{"compound": "HfSi₅C₆", "space_group": "R3", "system": "biaxial ε_∥ = -1.5%, (0001) plane", "method": "r2SCAN meta-GGA", "a [Å]": 5.447, "lattice constant c [Å]": 15.26, "ρ [g/cc]": 4.969, "mean NN distance [Å]": 1.889, "shortest Si–neighbor distance in the first coordination shell [Å]": 1.833, "largest Si–ligand distance in the first coordination shell [Å]": 1.984}
{"compound": "BiZn₄CsAs₂", "space_group": "P4/mmm", "system": "P = 1.5 GPa", "method": "PET-OMAD-S (machine-learned potential)", "cell volume per atom [Å^3/atom]": 23.4}
{"compound": "AuPtAg₁₀", "space_group": "Fmmm", "method": "HSE06 hybrid DFT", "computed bandgap energy [eV]": 0.00}
{"compound": "CrN", "space_group": "P-6m2", "system": "on the lattice of MoN", "method": "WC", "density of states within about 0.2 eV of the Fermi energy [states/eV per atom]": 1.016, "average electron speed at the Fermi level [10⁵ m/s]": 2.330, "spin polarization near E_F [%]": 37.07, "highest spin moment of any atom [μ_B]": 0.789, "expt.": "unstrained CrN (phase not stated): ordered moment 2.36 μB (for Cr, 4.2 K, low-temperature distorted phase, neutron diffraction)"}
{"compound": "Zn₂YCa", "space_group": "Fm3̄m", "method": "GGA-PBEsol", "density of states within about 0.2 eV of the Fermi energy [states/eV per atom]": 0.647, "average electron speed at the Fermi level [10⁵ m/s]": 4.753, "orientationally averaged unscreened plasma frequency [eV]": 4.777, "(ρλ)_avg over directions [10⁻¹⁶ Ω m²]": 11.98}
{"compound": "PdAu4Sn", "space_group": "C2/m", "system": "+2.25% biaxial strain in the (010) plane, other dimensions held", "method": "optB86b-vdW", "density of states within about 0.2 eV of the Fermi energy [states/eV per atom]": 0.367}
{"compound": "Al₂ZnNiEu", "space_group": "I4mm", "method": "GGA-PBEsol", "remark": "without LO-TO splitting", "top zone-centre optical mode [cm⁻¹]": 316}
{"compound": "Ta4Rh4Ga2BiSb", "space_group": "I-4", "method": "B3LYP", "computed direct gap E_g,dir [eV]": 1.685, "G_H [GPa]": 67.00, "polycrystalline Young's modulus (Hill) [GPa]": 176.8, "elastic constant C11 [GPa]": 236.5, "elastic constant C12 [GPa]": 128.8, "elastic constant C13 [GPa]": 126.7}
{"compound": "In₄AsPBi₂", "space_group": "I4̄", "system": "biaxial ε_∥ = +1.5%, (001) plane", "method": "HSE06 hybrid DFT", "computed bandgap energy [eV]": 0.00}
{"compound": "ZrMo2O8", "space_group": "C2/c", "system": "-1% uniaxial strain along [100]", "method": "r2SCAN meta-GGA", "largest Mo–ligand distance in the first coordination shell [Å]": 2.041, "average transverse strain [%]": 0.520}
{"compound": "Ag₂Cs₃Br", "space_group": "P4/mmm", "method": "r2SCAN meta-GGA", "computed direct gap E_g,dir [eV]": 1.152}
{"compound": "Ca₄TeO₃", "space_group": "Pm3̄m", "method": "HSE06 hybrid DFT", "computed bandgap energy [eV]": 3.52}
{"compound": "AlZn₃", "space_group": "I4/mmm", "method": "GGA-PBEsol", "lowest Γ-point phonon frequency excluding acoustic modes (imaginary reported as negative) [cm⁻¹]": 112.3, "phonon resistivity ρ_ph perpendicular to c at T = 300 K [micro-ohm cm]": 4.100, "phonon resistivity ρ_ph parallel to c at T = 300 K [micro-ohm cm]": 4.460, "e-ph coupling constant": 0.494, "electron mean free path λ (300 K) [nm]": 14.27}
{"compound": "CsIO3", "space_group": "R3m", "method": "r2SCAN meta-GGA", "a [Å]": 6.633, "lattice constant c [Å]": 8.116, "ρ [g/cc]": 4.960, "mean NN distance [Å]": 2.096, "avg. NN distance (O) [Å]": 1.814, "expt.": "a = 6.605 Å; CsIO3 (monoclinic): density 4.937 g/cm³ (293 K)"}
{"compound": "InTlSeCl₆", "space_group": "I4̄", "method": "evGW@r2SCAN", "computed direct gap E_g,dir [eV]": 4.648}
{"compound": "spinel Ni₂GeO₄", "system": "biaxial ε_∥ = +2%, (001) plane", "method": "PET-OMat-S (machine-learned potential)", "energy difference ΔE with respect to the unstrained lattice [meV/atom]": 6.603, "mean in-plane stress σ_∥ (positive = tensile) [GPa]": 5.028}